Calculated properties

ordered ZnSe0.5Te0.5 (11-20) surface (P3m1, trigonal), 10.3 Å slab
functional: HSEsol
ionization energy: 5.94 eV

Sr2F3Cl (11-20) surface (R3m, rhombohedral), 8.3 Å slab
functional: DFT-PBE
ionization energy: 6.40 eV

hafnium germanate (100) surface (Cmmm, orthorhombic), 13.1 Å slab
functional: DFT-PBE
ionization energy: 7.84 eV

GeSi2 (P3m1), (11-20) surface, 7.9 Å film, hydrogen-capped
functional: HSEsol
ionization energy: 5.12 eV

chalcopyrite CuInS2 (I-42d), (110) surface, 7.8 Å film
functional: DFT-HSE06
ionization energy: 5.82 eV
experiment: CuInS2 (I-42d): ionisation energy = 5.05 eV

baddeleyite-type titanium(IV) oxide (001) surface (P2_1/c, monoclinic), 7.4 Å slab
functional: DFT-PBEsol
remark: doubtful: the cells may differ in a second way, such as a distortion that only some of them made, so their differences needn't come from the stated change
ionization energy: 7.72 eV
experiment: TiO2 (P42/mnm): ionisation energy = 7.36 eV (single crystal, (001) face, photoelectron spectroscopy)

stishovite (silicon(IV) oxide) (P4_2/mnm, tetragonal), (100) surface, 10.5 Å slab
functional: DFT-PBEsol
ionization energy: 8.59 eV
experiment: SiO2 (amorphous): ionisation energy = 9.4 eV

HfPtSSe3 (Pm, monoclinic), free-standing 2D crystal, 2 ML
functional: r2SCAN+rVV10
remark: doubtful
ionization energy: 5.49 eV

BiSbSe2Te (R-3m), sheet, 1 layer
functional: TPSS
ionization energy: 5.65 eV

ZrTiS6 (Pm), sheet, 1 layer
functional: PBE+D3(BJ)
remark: doubtful
ionization energy: 5.78 eV

PbCdTe2 (R3m), sheet, 3 layers
functional: vdW-DF-cx
remark: doubtful
ionization energy: 5.41 eV

rock-salt rubidium bromide (110) surface (Fm-3m, cubic), 7.4 Å slab
functional: DFT-PBE
ionization energy: 5.29 eV

MgHgZnTe3 (11-20) surface (P3m1, trigonal), 4.5 Å slab
functional: DFT-PBE
ionization energy: 5.42 eV

As2Se3 (C2/m), sheet, 2 layers
functional: PW91
ionization energy: 5.18 eV

MoSSe (Pm), sheet, 2 layers
functional: HSE06@PBE
remark: doubtful
ionization energy: 5.42 eV

In4P2AsSb (010) surface (Cm, monoclinic), 10.9 Å slab
functional: DFT-PBE
ionization energy: 4.89 eV

β-gallium monosulfide (P6_3/mmc, hexagonal), free-standing 2D crystal, 3 ML
functional: HSE06@PBE
ionization energy: 6.28 eV
experiment: GaS (P63/mmc): ionisation energy = 6.5 eV

ordered GaSe0.5S0.5 (C2/m, monoclinic), free-standing 2D crystal, number of layers: 1
functional: r2SCAN+D3(BJ)
ionization energy: 6.19 eV

alumotantite (aluminum orthotantalate), (010) surface, 16.9 Å slab
functional: DFT-PBEsol
ionization energy: 7.08 eV

wurtzite ZnS (P63mc), (10-10) surface, 6.6 Å film
functional: DFT (LDA)
ionization energy: 5.96 eV
experiment: ZnS (phase not stated): ionisation energy = 7.5 eV

chromium(III) tantalate (110) surface (I4_1md, tetragonal), 4.6 Å slab
functional: r2SCAN+rVV10
ionization energy: 6.55 eV

SnSSe (P2/m, monoclinic), free-standing 2D crystal, number of layers: 1
functional: PBE+D3(BJ)
ionization energy: 6.12 eV

Sn3S2TeSe3, sheet
functional: PBE+D3
remark: doubtful
ionization energy: 5.92 eV

ordered AlP0.6As0.4 (11-20) surface (R3m, rhombohedral), 7.9 Å slab
functional: DFT-PBE
ionization energy: 5.55 eV